Computed values

* SrAuAg in C2/m: SevenNet-l3i5 (machine-learned potential) (remark: without LO-TO splitting) ω_max(Γ) 126 1/cm
* In3GaN4 in P3m1: r²SCAN volume per atom 14.6 Å³/atom
* ZrSnSi2O8 in I-4: PBEsol optical transition energy (median) 9.258 eV
* Mg4SSe3 in Amm2, +1.2% biaxial strain in the (001) plane: HSE06 volume per atom 25.5 Å³/atom
* Au7Ni2 in P-31m, -0.5% axial strain in the [1-100] direction: PBEsol volume per atom 15.7 Å³/atom
* Mg2WO5 in Cmcm: RS-DDH calculated energy gap 4.50 eV
* CsVAs2O7 in C2, (010) plane strained biaxially by +1.5%: r²SCAN (remark: doubtful) calculated energy gap 1.03 eV
* YScSb in P4/nmm: WC bulk modulus B0 78 GPa
* Rb4BeAsP in Cm: HSE06 energy difference ΔE with respect to the R3m ordered configuration -0.635 meV atom⁻¹
* WTa3Co7Cu in P3m1: PET-OMat-S (machine-learned potential) minimum optical phonon frequency ω_min at the Γ point (imaginary modes negative) -35.10 1/cm
* LaFeSi in P4/nmm: r²SCAN a-axis length 4.081 Å, lattice parameter c 7.237 Å, crystallographic density Dx 6.140 g/cm³, mean NN distance 2.542 Å, smallest first-neighbour distance of silicon 2.311 Å, d_max from Si to its first coordination shell 2.311 Å [experiment: a = 4.11, c = 7.16 Å (tetragonal layered 111-type, powder X-ray diffraction)]
* MnPt2Ni5 in Cmmm, at the lattice parameters of MnFe2Ni5: vdW-DF-C09 total magnetic moment per atom 0.66 μB per atom
* Fe3Pt2Ni in C2/m: PBEsol electronic density of states near the Fermi level (within about 0.2 eV) 0.689 states/eV per atom, DOS spin polarization near EF -47.64 %, highest spin magnetic moment among all atomic sites 2.821 μB
* NaNbWO6 in P-421m: PBEsol E_f -2.42 eV atom⁻¹
* Al5PAs2Sb2 in I-4m2: PBEsol hole conductivity effective mass (directional harmonic mean) 0.217 m_0, G_VRH 35.18 GPa, aggregate Young's modulus Y (VRH) 89.60 GPa, C11 120.6 GPa, C12 28.07 GPa
* wolframite-type NiMoO4 in P2/c, moments aligned ↑↑↓: PBEsol total magnetic moment per atom 0.11 μB per atom
* Pb3Cd3SSe5 in P3m1: HSE06 calculated minimum direct band gap 1.204 eV, hole conductivity effective mass (directional harmonic mean) 0.469 m_0
* SnCl2F in I4/mmm: HSE06 volume per atom 29.9 Å³/atom
* La6IrO12 in R-3: AM05+U+SOC calculated energy gap 0.35 eV
* Na2Cd2PSb in R3m: PBEsol bulk modulus B0 42 GPa
* SrCu2O2 in I41/amd, +1% biaxial strain in the (110) plane: PET-OMAD-S (machine-learned potential) volume per atom 14.3 Å³/atom
* KLaI4 in P4/mmm: BEEF-vdW hole conductivity effective mass (directional harmonic mean) 0.759 m_0, G_VRH 6.96 GPa, aggregate Young's modulus Y (VRH) 18.50 GPa, C11 33.58 GPa, C12 23.59 GPa
* Sn4ZrSTe9 in Cm: r²SCAN+rVV10 E_f -0.35 eV atom⁻¹
* SnZrMoSe6 in P3m1: r²SCAN calculated energy gap 0.00 eV